Simulation summary

At the r2SCAN level, tetragonal ScPdAu (I4mm, tetragonal) shows an atomic volume of 17.6 Å³ per atom.
According to GAM, cubic ordered Hf$_{0.5}$Ti$_{0.5}$Fe$_{2}$ (F$\bar{4}$3m, cubic) (remark: doubtful) has an atomic volume of 14.3 Å³ per atom.
According to PET-MAD-S 1.6+D3(BJ) (machine-learned potential), monoclinic TeS$_{2}$ (C2, monoclinic) (remark: doubtful: it relaxed to a cell whose proportions differ from the given one's by over 8%; without LO-TO splitting) has a highest phonon wavenumber at q = 0 (without LO–TO splitting) of 417 cm^-1.
At the r²SCAN+rVV10 level, rhombohedral TiV$_{2}$MoO$_{6}$ (R3, rhombohedral) (remark: doubtful) shows a largest atomic spin magnetic moment of 1.723 Bohr magnetons.
According to r²SCAN+rVV10, trigonal WMo$_{3}$Se$_{7}$Te (P3m1, trigonal) (at 4.5 gigapascals) has an atomic volume of 19.7 Å³ per atom.
According to PBEsol, SrRh2As2 (I4/mmm) has an atomic volume of 19.3 Å³ per atom.
According to N12, hexagonal CoGeN$_{2}$ (P6$_{3}$/mmc, hexagonal) has an electronic DOS in a window of about ±0.2 eV centered on the Fermi energy of 0.732 states/eV per atom.
At the r²SCAN0 level, cubic Mg$_{2}$Si (+2% biaxial strain in (111), no Poisson relaxation) shows a theoretical direct gap E$_{g}$,dir of 3.236 eV, a strain-induced change in total energy of 7.449 meV per atom and an average in-plane stress (tensile positive) of 2.854 GPa. When unstrained Mg2Si (Fm-3m) is measured, the smallest direct gap is 2.17 eV (roughly, at 77 K, by reflectivity).
At the PBEsol level, trigonal CsNaMoCl$_{6}$ (P312, trigonal) (-1.2% biaxial strain parallel to (0001)) shows a theoretical bandgap of 0.00 eV.
According to HSE06, monoclinic BaBi$_{2}$S$_{3}$O$_{3}$ (Cm, monoclinic) has an atomic volume of 21.9 Å³ per atom.
At the PET-OMat-S (machine-learned potential) level, tetragonal Ca$_{4}$La$_{4}$IrRu (I4/mmm, tetragonal) (-1% biaxial strain parallel to (001)) shows a frequency of the lowest Γ-point optical mode (negative values denote imaginary frequencies) of -35.85 cm^-1.
At the SOGGA level, rhombohedral Ti$_{6}$WMoC$_{4}$ (R3m, rhombohedral) shows an E$_{form}$ of -0.56 eV per atom.
At the PET-MAD-S 1.6 (machine-learned potential) level, tetragonal Hf$_{2}$GaBi$_{3}$ (P$\bar{4}$m2, tetragonal) (-3% biaxial strain parallel to (001)) (remark: without LO-TO splitting) shows a highest phonon wavenumber at q = 0 (without LO–TO splitting) of 192 cm^-1.
According to DD-r²SCANH, tetragonal AgTlI$_{2}$ (I4/mcm, tetragonal) (at 1 gigapascals) has a theoretical direct gap E$_{g}$,dir of 2.575 eV.
At the PET-OMAD-S (machine-learned potential) level, tetragonal Pb$_{3}$Sn$_{2}$SeTe$_{4}$ (I4mm, tetragonal) (uniaxial [100] strain of +2.4%, laterally clamped) (remark: without LO-TO splitting) shows a highest phonon wavenumber at q = 0 (without LO–TO splitting) of 116 cm^-1.
At the rSCAN level, YTi2 (R-3m) shows an E$_{form}$ of 0.28 eV per atom.